[PBE+D3(BJ)] WMoS4 in Cm: hole effective mass (harmonic mean over directions) = 0.663 mₑ
[PBE] rock-salt LuBi in Fm-3m, (001) surface, 12.5 Å film: workfunction = 4.05 eV
[r2SCAN] HfSiO4 in I41/amd, (110) surface, 9.4 Å film (remark: doubtful: it includes the strain energy of another functional's geometry): specific surface energy = 1.54 J/m²
[TPSS] B1 ScN, In substituting for Sc, on 1 of 16 sublattice sites: mean density of states in a window of roughly ±0.4 eV centred on EF = 0.023 states/eV per atom
[r2SCAN+D3(BJ)] AlCu in C2/m (remark: doubtful: it includes the strain energy of another functional's geometry): E_form = -0.12 eV per atom [experiment: AlCu (η2, C2/m): formation enthalpy -39.9 kJ/mol]
[PBEsol] MgAgN (010) in Pnma, 3.6 Å thick (remark: doubtful): workfunction = 4.05 eV
[LDA] SiGe in P3m1, Sb substituting for Ge (next to 4 Si), on 1 of 16 sublattice sites (remark: doubtful: it includes the strain energy of another functional's geometry): ΔE_sub = 0.95 eV
[HSE06] Al2NP in P3m1, (11-20) surface, 7.0 Å film: E_vac − E_CBM = 3.44 eV
[PBE] PdGa5 in I4/mcm, neutral Pd vacancy, Pd-rich case, periodic cell with 24 atoms (remark: doubtful: it includes the strain energy of another functional's geometry): E_f = 1.57 eV
[HSE06@PBE] chalcopyrite-type LiPN2 (110), 4.8 Å thick: computed band-gap energy = 4.29 eV
[PBEsol] AlGaAs2 in Cm, Ge substituting for Ga (site 3 of 3), on 1 of 9 sublattice sites: cell length a = 14.93 angstrom, b-axis lattice constant = 4.035 angstrom, unit cell dimension c = 9.575 angstrom, average distance from the impurity site to the 4 nearest atoms = 2.503 angstrom, change in average atomic volume = 0.691 %
[PBEsol] CrNbO4 (100) in I-4m2, 3.9 Å thick: maximum spin magnetic moment on a single atom = 2.687 μB
[MS2] calcite (CaCO3), neutral Ca vacancy, supercell of 40 atoms: net spin magnetisation per cell = 2 μB, maximum spin magnetic moment on a single atom = 0.148 μB
[r2SCAN+rVV10] rhombohedral Sb2Se3 in R-3m, free-standing 2D crystal, 1L: ionization potential (IP) = 5.57 eV [experiment: Sb2Se3 (orthorhombic, Pbnm setting, Pnma): ionisation energy 5.13 eV ((100) face, XPS valence band edge and secondary electron cut-off)]
[PBE] GeS, Al substituting for Ge in a sheet, on 1 of 16 sublattice sites: workfunction = 3.69 eV
[LDA] Pb3Sn2SeSTe3 in C2: cell volume per atom = 29.0 Å³/atom